First-principles data

Compound  Space group  Case  Theory  Remark  Result  expt.
monoclinic TiZrMoSi$_{6}$  P2  -  DFT (PBEsol)  -  N(E) within ~0.2 eV of E$_{F}$ 0.270 states/eV per atom  -
tetragonal GeZn$_{2}$PSb  P4mm  pressurized to 3 GPa  DFT (PBEsol)  -  N(E) within ~0.2 eV of E$_{F}$ 0.340 states/eV per atom  -
TiNiAl2  Pmc21  -  vdW-DF-C09  -  N(E) within ~0.2 eV of E$_{F}$ 0.765 states/eV per atom  -
Ni2InBi  P4mm  at 4 GPa  r2SCAN meta-GGA  -  N(E) within ~0.2 eV of E$_{F}$ 0.400 states/eV per atom; average electron speed at the Fermi level 5.553 10⁵ m/s  -
cubic NbMo  Pm$\bar{3}$m  -  DFT (PBEsol)  -  N(E) within ~0.2 eV of E$_{F}$ 0.568 states/eV per atom; average electron speed at the Fermi level 8.653 10⁵ m/s; Hill shear modulus 87.73 GPa; E$_{VRH}$ 233.9 GPa; Drude plasma energy ħω_p averaged over directions 8.528 eV; direction-averaged ρλ 6.211 10⁻¹⁶ Ω m²  -
TiSnSe$_{2}$Te$_{2}$  -  freestanding sheet  DFT (PBEsol)  -  N(E) within ~0.2 eV of E$_{F}$ 0.330 states/eV per atom  -
tetragonal WCu  P4/nmm  (100) plane strained biaxially by -1.6%  PW91  -  N(E) within ~0.2 eV of E$_{F}$ 0.545 states/eV per atom; average electron speed at the Fermi level 3.974 10⁵ m/s  -
orthorhombic Ta$_{2}$MoRu$_{3}$Si$_{3}$  Amm2  -  DFT (PBEsol)  doubtful: the average over energy may be far from the value at the Fermi level itself, and can even change the other way  N(E) within ~0.2 eV of E$_{F}$ 0.665 states/eV per atom  -
fcc Ni  -  -  DFT (PBE)  -  N(E) within ~0.2 eV of E$_{F}$ 1.699 states/eV per atom; average electron speed at the Fermi level 2.813 10⁵ m/s; near-E$_{F}$ spin polarization -79.57 %; largest local magnetic moment (spin contribution) 0.673 Bohr magnetons; Hill shear modulus 94.81 GPa; E$_{VRH}$ 244.7 GPa  ordered moment 0.62 μB (for Ni, neutron scattering), shear modulus 78 GPa (approximate value), Young's modulus 200 GPa (fcc)
ZrTaSi4  Amm2  -  SCAN  -  N(E) within ~0.2 eV of E$_{F}$ 0.407 states/eV per atom  -
β-NiAl  -  -  SCAN  -  N(E) within ~0.2 eV of E$_{F}$ 0.392 states/eV per atom; average electron speed at the Fermi level 7.658 10⁵ m/s  -
hexagonal Hf$_{3}$As$_{2}$S$_{3}$  P$\bar{6}$2m  -  DFT-LDA  -  N(E) within ~0.2 eV of E$_{F}$ 0.170 states/eV per atom  -
LaAl2Ge2  P-3m1  +1.5% biaxial strain in the (0001) plane  r2SCAN meta-GGA  -  N(E) within ~0.2 eV of E$_{F}$ 0.334 states/eV per atom; E$_{strain}$ 3.741 meV/atom; average in-plane stress (σ$_{xx}$ + σ$_{yy}$)/2 (tensile > 0) 1.653 GPa  -
hexagonal NbWS$_{4}$  P$\bar{6}$m2  -  MS2  -  N(E) within ~0.2 eV of E$_{F}$ 0.417 states/eV per atom  -
NaHgCl3  Pm-3m  -  DFT (PBE)  -  N(E) within ~0.2 eV of E$_{F}$ 0.077 states/eV per atom  -
hexagonal MoReTe$_{4}$  P$\bar{6}$m2  -  DFT-LDA  -  N(E) within ~0.2 eV of E$_{F}$ 0.656 states/eV per atom; near-E$_{F}$ spin polarization 9.84 %; largest local magnetic moment (spin contribution) 0.257 Bohr magnetons  -
Hf2Pb3C3Sn2  R3m  -  DFT (PBEsol)  -  N(E) within ~0.2 eV of E$_{F}$ 0.482 states/eV per atom  -
Ni3Tl2S2  R-3m  -  WC  -  N(E) within ~0.2 eV of E$_{F}$ 0.606 states/eV per atom  -
Ti  P6/mmm  at 2 GPa  r2SCAN meta-GGA  -  N(E) within ~0.2 eV of E$_{F}$ 0.795 states/eV per atom; average electron speed at the Fermi level 2.303 10⁵ m/s  -
SbVO4  I-4m2  on the lattice of SbTaO4  DFT (PBE)  doubtful  N(E) within ~0.2 eV of E$_{F}$ 0.124 states/eV per atom  -
monoclinic Au$_{3}$CuSn$_{4}$  P2/m  -  DFT (PBEsol)  -  N(E) within ~0.2 eV of E$_{F}$ 0.353 states/eV per atom  -
cubic BeNi  Pm$\bar{3}$m  (001) plane strained biaxially by -0.8%  LAK  -  N(E) within ~0.2 eV of E$_{F}$ 0.424 states/eV per atom; average electron speed at the Fermi level 4.657 10⁵ m/s; E$_{strain}$ 0.374 meV/atom; average in-plane stress (σ$_{xx}$ + σ$_{yy}$)/2 (tensile > 0) -1.143 GPa  -
tetragonal LiPt$_{4}$PBi$_{2}$  P4/mmm  -  RPBE  -  N(E) within ~0.2 eV of E$_{F}$ 0.542 states/eV per atom  -
Pt5B  I4/mmm  -  DFT (PBE)  -  N(E) within ~0.2 eV of E$_{F}$ 0.666 states/eV per atom  -